GGA-PBEsol run on AlAg₄Sc₅ (P4/mmm, tetragonal) finished: shear modulus (Hill average) = 36.98 GPa, Young's modulus (Hill average) = 97.55 GPa, elastic constant C11 = 117.0 GPa, elastic constant C12 = 75.51 GPa, elastic constant C13 = 76.75 GPa, elastic constant C33 = 115.6 GPa
PET-MAD-S 1.6 (machine-learned potential) run on Cu₆SrF₈ (R3̄, rhombohedral) finished: shear modulus (Hill average) = 15.55 GPa, Young's modulus (Hill average) = 43.74 GPa, elastic constant C11 = 92.15 GPa, elastic constant C12 = 65.21 GPa, elastic constant C13 = 67.90 GPa, elastic constant C33 = 119.6 GPa
PET-OMat-S (machine-learned potential) run on Y₅S₆ (C2/m, monoclinic) finished: shear modulus (Hill average) = 43.84 GPa, Young's modulus (Hill average) = 108.7 GPa, Poisson's ratio (Hill average) = 0.240, longitudinal speed of sound in a polycrystal = 5.518 km/s, transverse speed of sound in a polycrystal = 3.229 km/s, elastic Debye temperature = 375.6 K
PET-MAD-S 1.6 (machine-learned potential) run on rock-salt tantalum carbide (Fm3̄m, cubic) finished: shear modulus (Hill average) = 140.9 GPa, Young's modulus (Hill average) = 357.1 GPa, elastic constant C11 = 619.8 GPa, elastic constant C12 = 73.62 GPa, elastic constant C44 = 87.42 GPa, Poisson's ratio (Hill average) = 0.267 [lab value: shear modulus = 220 GPa (B1, 300 K), Young's modulus = 560 GPa, C11 = 550 GPa (B1, single crystal, neutron data), C12 = 150 GPa (B1, single crystal, neutron data), C44 = 190 GPa (B1, single crystal, neutron data), Poisson's ratio = 0.24 (298 K)]
PET-OMat-S (machine-learned potential) run on MnTaMoIr (F-43m) finished: shear modulus (Hill average) = 99.78 GPa, Young's modulus (Hill average) = 258.4 GPa, elastic constant C11 = 318.5 GPa, elastic constant C12 = 155.4 GPa, elastic constant C44 = 114.2 GPa, Poisson's ratio (Hill average) = 0.295
r2SCAN+D3(BJ) run on C₆H₉GaF₃NO (P2₁/c, monoclinic) finished: shear modulus (Hill average) = 7.24 GPa, Young's modulus (Hill average) = 18.70 GPa, Poisson's ratio (Hill average) = 0.291
MACE-MPA-0 (machine-learned potential) run on NiFeSb (P6̄2m, hexagonal) (remark: not the ground state) finished: shear modulus (Hill average) = 22.49 GPa, Young's modulus (Hill average) = 63.30 GPa, elastic constant C11 = 159.5 GPa, elastic constant C12 = 104.0 GPa, elastic constant C13 = 83.04 GPa, elastic constant C33 = 163.8 GPa
PET-OMat-S (machine-learned potential) run on Pt₇Rh₂ (Fmmm, orthorhombic) finished: shear modulus (Hill average) = 61.28 GPa, Young's modulus (Hill average) = 169.1 GPa, Poisson's ratio (Hill average) = 0.380, longitudinal speed of sound in a polycrystal = 4.076 km/s, transverse speed of sound in a polycrystal = 1.796 km/s, elastic Debye temperature = 243.3 K
PET-OMat-S (machine-learned potential) run on Au₇Cr (P4/mmm, tetragonal) finished: shear modulus (Hill average) = 18.52 GPa, Young's modulus (Hill average) = 52.86 GPa, elastic constant C11 = 141.6 GPa, elastic constant C12 = 99.17 GPa, elastic constant C13 = 116.7 GPa, elastic constant C33 = 135.7 GPa
EAM (force field) run on NiCoTa₄ (Cccm, orthorhombic) finished: shear modulus (Hill average) = 50.10 GPa, Young's modulus (Hill average) = 136.3 GPa, highest zone-centre vibration of the computed cell = 302.8 cm⁻¹, energy relative to the Cmme order = 0.313 meV/atom, Poisson's ratio (Hill average) = 0.361, longitudinal speed of sound in a polycrystal = 3.922 km/s
SevenNet-0 (machine-learned potential) run on Ag₂SiSe₃ (Cmc2₁, orthorhombic) finished: shear modulus (Hill average) = 9.91 GPa, Young's modulus (Hill average) = 27.22 GPa, Poisson's ratio (Hill average) = 0.374, longitudinal speed of sound in a polycrystal = 3.065 km/s, transverse speed of sound in a polycrystal = 1.375 km/s, elastic Debye temperature = 157.1 K
PET-OMat-S (machine-learned potential) run on InZn₂La (Pmma, orthorhombic) finished: shear modulus (Hill average) = 21.73 GPa, Young's modulus (Hill average) = 57.72 GPa, energy relative to the Cmcm structure = 47.89 meV/atom, Poisson's ratio (Hill average) = 0.328, longitudinal speed of sound in a polycrystal = 3.479 km/s, transverse speed of sound in a polycrystal = 1.760 km/s
PET-OMat-S (machine-learned potential) run on TaNbGe (P-62m) finished: shear modulus (Hill average) = 70.20 GPa, Young's modulus (Hill average) = 187.1 GPa, elastic constant C11 = 278.8 GPa, elastic constant C12 = 154.0 GPa, elastic constant C13 = 139.2 GPa, elastic constant C33 = 259.6 GPa
Stillinger-Weber (force field) run on Zn5HgTe6 (P1) (remark: doubtful: it relaxed to a cell whose proportions differ from the given one's by over 8%) finished: shear modulus (Hill average) = 18.89 GPa, Young's modulus (Hill average) = 52.70 GPa, Poisson's ratio (Hill average) = 0.395, longitudinal speed of sound in a polycrystal = 4.079 km/s, transverse speed of sound in a polycrystal = 1.701 km/s, elastic Debye temperature = 190.0 K
PET-MAD-S 1.6 (machine-learned potential) run on AgY₄Mg₃ (P4/mmm, tetragonal) finished: shear modulus (Hill average) = 23.59 GPa, Young's modulus (Hill average) = 60.28 GPa, elastic constant C11 = 63.98 GPa, elastic constant C12 = 37.45 GPa, elastic constant C13 = 37.39 GPa, elastic constant C33 = 55.49 GPa
PET-OMat-S (machine-learned potential) run on Hf4PbC2Se (P-6m2) finished: shear modulus (Hill average) = 84.33 GPa, Young's modulus (Hill average) = 209.9 GPa, elastic constant C11 = 246.3 GPa, elastic constant C12 = 76.87 GPa, elastic constant C13 = 85.71 GPa, elastic constant C33 = 243.1 GPa
CHGNet 0.3.0 (machine-learned potential) run on RhCo₂PdO₆ (R3, rhombohedral), R3 order with 50% unlike pairs finished: shear modulus (Hill average) = 40.73 GPa, Young's modulus (Hill average) = 111.3 GPa, elastic constant C11 = 211.3 GPa, elastic constant C12 = 127.4 GPa, elastic constant C13 = 111.8 GPa, elastic constant C33 = 152.9 GPa
SevenNet-0 (machine-learned potential) run on GaZn₂AgTe₄ (I4̄2m, tetragonal) finished: shear modulus (Hill average) = 12.72 GPa, Young's modulus (Hill average) = 34.45 GPa, elastic constant C11 = 51.34 GPa, elastic constant C12 = 34.21 GPa, elastic constant C13 = 33.73 GPa, elastic constant C33 = 48.60 GPa
MACE-MPA-0 (machine-learned potential) run on PbBaGe₂O₆ (Fm3̄m, cubic), on the lattice of SrPbGe2O6 finished: shear modulus (Hill average) = 109.8 GPa, Young's modulus (Hill average) = 277.9 GPa, elastic constant C11 = 286.0 GPa, elastic constant C12 = 153.8 GPa, elastic constant C44 = 154.2 GPa, Poisson's ratio (Hill average) = 0.266
MACE-MPA-0 (machine-learned potential) run on PbGe4O9 (C2) finished: shear modulus (Hill average) = 45.17 GPa, Young's modulus (Hill average) = 118.7 GPa, Poisson's ratio (Hill average) = 0.314, longitudinal speed of sound in a polycrystal = 5.380 km/s, transverse speed of sound in a polycrystal = 2.804 km/s, elastic Debye temperature = 394.8 K
SevenNet-l3i5 (machine-learned potential) run on Zn₂AgSc (Fm3̄m, cubic) finished: shear modulus (Hill average) = 16.38 GPa, Young's modulus (Hill average) = 46.12 GPa, elastic constant C11 = 94.02 GPa, elastic constant C12 = 78.34 GPa, elastic constant C44 = 26.69 GPa, Poisson's ratio (Hill average) = 0.408
SevenNet-0 (machine-learned potential) run on Co3Mn (P-6m2) finished: shear modulus (Hill average) = 94.52 GPa, Young's modulus (Hill average) = 246.4 GPa, elastic constant C11 = 411.9 GPa, elastic constant C12 = 240.4 GPa, elastic constant C13 = 88.24 GPa, elastic constant C33 = 298.6 GPa
MACE-MPA-0 (machine-learned potential) run on SRO (SrRuO₃) (P2₁/m, monoclinic) finished: shear modulus (Hill average) = 48.70 GPa, Young's modulus (Hill average) = 128.5 GPa, Poisson's ratio (Hill average) = 0.319, longitudinal speed of sound in a polycrystal = 5.626 km/s, transverse speed of sound in a polycrystal = 2.898 km/s, elastic Debye temperature = 405.2 K [lab value: SrRuO3 (Pnma): shear modulus = 60.1 GPa (sound velocities), Young's modulus = 161 GPa (sound velocities), Poisson's ratio = 0.343 (polycrystal, 97% dense, ultrasonic pulse-echo), longitudinal speed of sound = 6.312 km/s (polycrystal, 295 K, experimental column of Table IV), transverse speed of sound = 3.08 km/s (at 97% of the theoretical density, at room temperature, by ultrasonic pulse-echo, on a sintered polycrystal), Debye temperature = 448 K (polycrystal, from elastic constants, speeds of sound)]
PET-MAD-S 1.6 (machine-learned potential) run on Ga₂CaPo₄ (I422, tetragonal) finished: shear modulus (Hill average) = 12.62 GPa, Young's modulus (Hill average) = 32.69 GPa, elastic constant C11 = 33.00 GPa, elastic constant C12 = 24.13 GPa, elastic constant C13 = 16.90 GPa, elastic constant C33 = 62.56 GPa
PET-OMat-S (machine-learned potential) run on LaFeC2 (Cc) finished: shear modulus (Hill average) = 59.99 GPa, Young's modulus (Hill average) = 156.8 GPa, Poisson's ratio (Hill average) = 0.307, longitudinal speed of sound in a polycrystal = 5.688 km/s, transverse speed of sound in a polycrystal = 3.003 km/s, elastic Debye temperature = 418.2 K
SevenNet-l3i5 (machine-learned potential) run on InPd₅Sc₄ (P4/mmm, tetragonal) finished: shear modulus (Hill average) = 18.44 GPa, Young's modulus (Hill average) = 52.44 GPa, elastic constant C11 = 128.4 GPa, elastic constant C12 = 105.5 GPa, elastic constant C13 = 102.0 GPa, elastic constant C33 = 129.0 GPa
MACE-MPA-0 (machine-learned potential) run on MgCu2TiO4 (I-4) finished: shear modulus (Hill average) = 28.27 GPa, Young's modulus (Hill average) = 77.98 GPa, elastic constant C11 = 123.0 GPa, elastic constant C12 = 95.60 GPa, elastic constant C13 = 96.06 GPa, elastic constant C33 = 155.5 GPa
PET-OMat-S (machine-learned potential) run on RhCa₂ (I4/mcm, tetragonal) finished: shear modulus (Hill average) = 19.29 GPa, Young's modulus (Hill average) = 50.34 GPa, energy relative to the Fm-3m structure = -104.0 meV/atom, Poisson's ratio (Hill average) = 0.305, longitudinal speed of sound in a polycrystal = 4.208 km/s, transverse speed of sound in a polycrystal = 2.230 km/s
PET-OMat-S (machine-learned potential) run on Pt₉FeCr₂ (P4/mmm, tetragonal) finished: shear modulus (Hill average) = 83.97 GPa, Young's modulus (Hill average) = 218.4 GPa, elastic constant C11 = 261.4 GPa, elastic constant C12 = 146.2 GPa, elastic constant C13 = 143.7 GPa, elastic constant C33 = 253.9 GPa
MACE-MPA-0 (machine-learned potential) run on YV2Ru3 (P4/mmm) finished: shear modulus (Hill average) = 65.42 GPa, Young's modulus (Hill average) = 174.1 GPa, elastic constant C11 = 290.7 GPa, elastic constant C12 = 112.3 GPa, elastic constant C13 = 113.5 GPa, elastic constant C33 = 284.2 GPa
PET-MAD-S 1.6 (machine-learned potential) run on RuPd4Zn5 (P4/mmm) finished: shear modulus (Hill average) = 30.74 GPa, Young's modulus (Hill average) = 86.06 GPa, elastic constant C11 = 151.1 GPa, elastic constant C12 = 148.7 GPa, elastic constant C13 = 129.0 GPa, elastic constant C33 = 171.1 GPa
r2SCAN+D3(BJ) run on C₄Cl₃CoO₄Pb (R3, rhombohedral) finished: shear modulus (Hill average) = 4.16 GPa, Young's modulus (Hill average) = 10.77 GPa, elastic constant C11 = 14.11 GPa, elastic constant C12 = 6.49 GPa, elastic constant C13 = 4.00 GPa